Q: What does r2SCAN, of the electrons alone, at long wavelengths give for KAuSe₂ [P4/mbm]?
A: The birefringence Δn is 1.202 and the index of refraction is 2.730.

Task: estimate the a model fitted to full electron-phonon transport (PBEsol, on bands fitted to HSE06's, with spin-orbit coupling) result for CuBS2 [I-42d] (carriers: electrons).
Answer: maximum n-type power factor (direction-averaged, from a model fitted to full matrix elements) 26 μW/(cm K²)

Q: What does hybrid DFT (HSE06) give for NH4AgMoS4 [I-4]?
A: The calculated electronic band gap is 2.02 eV.

Task: estimate the DFT (r2SCAN) result for Cu₃Al [I4/mmm].
Answer: solar absorptivity of a planar surface 22 %, plasmonic quality factor −ε1/ε2 at 800 nm 4.63, optical reflectivity at a wavelength of 800 nm 93 %, visible light transmittance of a film 10 nm thick 54 % and difference in reflectivity between polarization directions at a wavelength of 800 nm 4 points

Q: What does DFT (r2SCAN) give for RbTe [Pbam]?
A: The calculated Kane energy at the minimum direct band gap is 0.00 eV.

Q: What does hybrid DFT (HSE06) give for AgGaSiS4 [I-4]?
A: The calculated minimum direct band gap is 3.86 eV.

Q: What does DFT (r2SCAN) give for CsGaO₂ [C2/c]?
A: The high-frequency dielectric constant is 2.76, the lowest zone-centre optical mode frequency is 14 cm⁻¹ and the maximum zone-center phonon frequency with LO-TO splitting is 661 cm⁻¹.

Task: estimate the DFT-PBEsol result for YAlC [Cmcm].
Answer: electrical resistivity at 300 K 20.7 uOhm cm

Q: What does DFT (r2SCAN) give for FeSi-type osmium monosilicide?
A: The ρ_calc is 13.46 g/cc, the ΔE vs. competing phases is -2 meV/atom and the crystal binding energy relative to isolated atoms is 6.77 eV/atom.
When it is measured, the density is 13.704 g/cm³ (X-ray).

Task: estimate the anisotropic Eliashberg theory in PBEsol result for osmium monoboride [P6̄m2].
Answer: anisotropic Eliashberg Tc 0.1 K

Task: estimate the r2SCAN+D4 result for claudetite I (arsenious oxide).
Answer: average volume per atom 15.5 Å³/atom
As measured, it has a volume of 15.41 Å³/atom (diffraction).

Task: estimate the r2SCAN+rVV10 result for brucite (MDH).
Answer: electron band mass 0.46 m0